Calculated properties

revPBE gives S1 Se1 Zn2 [R3m, no. 160] (uniaxial strain ε = -0.8% along [0001]) a calculated smallest direct gap of 1.687 eV. r²SCAN+rVV10 gives Ga3 In5 S2 Se6 [P3m1, no. 156] (+1.6% strain along [0001], no Poisson relaxation) a calculated smallest direct gap of 0.994 eV. PBE gives alpha-cesium fluorosulfite ((001) in-plane biaxial strain of -3%) a calculated smallest direct gap of 4.636 eV. GFN1-xTB (tight binding) predicts that BN (boron nitride) [P-6m2, no. 187] ((0001) in-plane biaxial strain of +2%) has a calculated smallest direct gap of 3.815 eV. In experiments on BN (hexagonal (layered), P63/mmc), the smallest direct gap is 6.42 eV (film, 300 K, photocurrent excitation spectroscopy). HSE06@PBE predicts that Ga7 Te10 [R32, no. 155] (external pressure of 4 GPa) has a calculated smallest direct gap of 1.551 eV. HSE06@PBE predicts that Ge3 N8 Si3 [Pm, no. 6] has a calculated smallest direct gap of 4.910 eV. PBEsol predicts that HgCd3S3Se [P3m1] has a calculated smallest direct gap of 0.300 eV. HSE06 gives Sb2S3 (antimony(III) sulfide) [R-3m, no. 166] (biaxially strained by +2.4% in the (0001) plane, cell otherwise fixed) a calculated smallest direct gap of 0.661 eV. As measured, unstrained Sb2S3 (Pnma) has a smallest direct gap of 1.72 eV (single crystal, optical absorption). PBE predicts that Al3 N4 Sc1 [P-43m, no. 215] (uniaxial strain ε = -1.6% along [110]) has a calculated smallest direct gap of 3.589 eV. r²SCANh predicts that NaAgTe [P4/nmm] has a calculated smallest direct gap of 1.452 eV. HSE06@PBE gives defect chalcopyrite CdGa2Te4 [I-4] (+0.75% uniaxial strain along [001]) a calculated smallest direct gap of 1.652 eV. LDA predicts that SiGe [P-6m2] has a calculated smallest direct gap of 0.460 eV. PBEsol gives Al1 As2 Ga1 [Cm, no. 8] (uniaxial strain ε = +0.8% along [100]) a calculated smallest direct gap of 1.044 eV. LDA predicts that B2 Mg1 O6 Zr1 [R-3, no. 148] has a calculated smallest direct gap of 4.396 eV. PBE+D3(BJ) predicts that Sn2Pt2S7Se [Cm] (+3% uniaxial strain along [100]) has a calculated smallest direct gap of 1.323 eV. TPSS gives InGaPSb [Pmm2] (on the lattice of InGaPAs) (remark: doubtful: the gap is so narrow that the bands may be crossed or inverted) a calculated smallest direct gap of 0.147 eV. PBE+U predicts that O6 Sr2 Ti1 Zr1 [P4mm, no. 99] has a calculated smallest direct gap of 2.664 eV. PBE0 gives N5 Sc4 Y1 [C2/m, no. 12] ((001) in-plane biaxial strain of -2%) a calculated smallest direct gap of 2.394 eV. PBE0+D3(BJ)-ATM predicts that Hg1 Mg3 S1 Te3 [Pmm2, no. 25] has a calculated smallest direct gap of 2.624 eV. r²SCAN predicts that Al1 In1 Mg1 O4 [R3m, no. 160] has a calculated smallest direct gap of 3.521 eV. HSE06@PBE predicts that Ge1 N2 O1 Si1 [Cm, no. 8] (uniaxial strain ε = +2% along [010]) has a calculated smallest direct gap of 4.777 eV. RPBE gives a two-dimensional (2D) nanosheet of Bi1 Sb1 Se2 Te1 (uniaxial strain of +4% parallel to the shortest primitive vector, no Poisson relaxation) a calculated smallest direct gap of 1.060 eV. WC predicts that PbCdSe2 [P3m1] has a calculated smallest direct gap of 1.403 eV. HSE06@PBE predicts that As2 Pb1 S4 [Pnma, no. 62] (external pressure of 4 GPa) has a calculated smallest direct gap of 1.383 eV. PBEsol gives Hf1 O6 Sr2 Zr1 [P21/c, no. 14] a calculated smallest direct gap of 3.878 eV. PBEsol gives ScInGa2O6 [P-3m1] (-1% biaxial strain in the (10-10) plane) a calculated smallest direct gap of 2.386 eV. PBE0@PBE gives Ge1 O4 Si1 [I41md, no. 109] a calculated smallest direct gap of 5.761 eV. HSE06@PBE gives a sheet of Sb2AsPS8 a calculated smallest direct gap of 1.974 eV. HSE06@PBE predicts that dolomite-type MgCdC2O6 [R-3, no. 148] ((0001) in-plane biaxial strain of -0.5%) has a calculated smallest direct gap of 6.173 eV. PBE gives As3 Ga4 P1 [P-43m, no. 215] a calculated smallest direct gap of 0.481 eV. Experimentally, As3 Ga4 P1 (alloy, F-43m) has a band gap of 1.72 eV (film, photoluminescence). HSE06@PBE gives CdInAlO4 [Imma] (+4.5% biaxial strain in the (001) plane, other dimensions held) a calculated smallest direct gap of 2.383 eV. HSE06@PBE gives Ge2 N4 Si1 [Cc, no. 9] (+2.4% [100]/[010] shear strain) a calculated smallest direct gap of 3.834 eV.